MnNiSeS (Pmm2), +2% uniaxial strain along [010]
functional: rev-vdW-DF2
volume per atom: 17.3 Å3/atom

Pb3SeTe2 (P-3m1)
functional: MACE-MPA-0 (machine-learned potential)
volume per atom: 33.6 Å3/atom

Cr2Ru (Fd-3m), pressure: 1.5 GPa
functional: GAM
volume per atom: 12.2 Å3/atom

ScIn3AlN5 (R3m)
functional: HISS
volume per atom: 14.0 Å3/atom

La4ZnCd2HgSi4 (C2), pressure: 6 GPa
functional: r2SCAN meta-GGA
volume per atom: 22.8 Å3/atom

rhombohedral perovskite LaGaO3
functional: MS1
volume per atom: 11.9 Å3/atom
lab value: volume 11.91 Å³/atom (diffraction)

Hf2Ni4ZnGa (P-3m1)
functional: PET-OMat-S (machine-learned potential)
volume per atom: 14.4 Å3/atom

Rh6Pt (C2/m), -0.8% uniaxial strain along [010]
functional: PET-OMat-S (machine-learned potential)
volume per atom: 14.2 Å3/atom

Xe (Fmmm)
functional: DFT-LDA
volume per atom: 54.9 Å3/atom

Ti3Ni4 (R-3), at 3 GPa
functional: DFT (PBEsol)
volume per atom: 12.4 Å3/atom
lab value: Ti3Ni4 (R-3) at ambient pressure: volume 13.03 Å³/atom (293 K, diffraction)

TiPdGe (Pnma), -0.5% strain applied along the [001] axis
functional: DFT (PBEsol)
volume per atom: 15.1 Å3/atom
lab value: unstrained TiPdGe (P-62m): volume 15.52 Å³/atom (293 K, diffraction)

Ca4Au2O (P21/m)
functional: r2SCAN meta-GGA
volume per atom: 26.2 Å3/atom